crystal & symmetry & case & method & result & expt. \\
\hline
BiGaRu2 & P21 & - & DFT-PBEsol & V/N 16.4 Å3/atom & - \\
MgO & Fm-3m & - & PW91 & V/N 9.6 Å3/atom & volume = 9.34 Å³/atom (diffraction) \\
La2PI2 & P-3m1 & 2D sheet, 1 ML & PBE+D3(BJ) & near-Fermi-level density of states (DOS, window half-width ≈ 0.2 eV) 0.368 states/eV per atom & - \\
AlGaZn & R-3m & - & DFT-PBEsol & formation enthalpy 0.04 eV/atom & - \\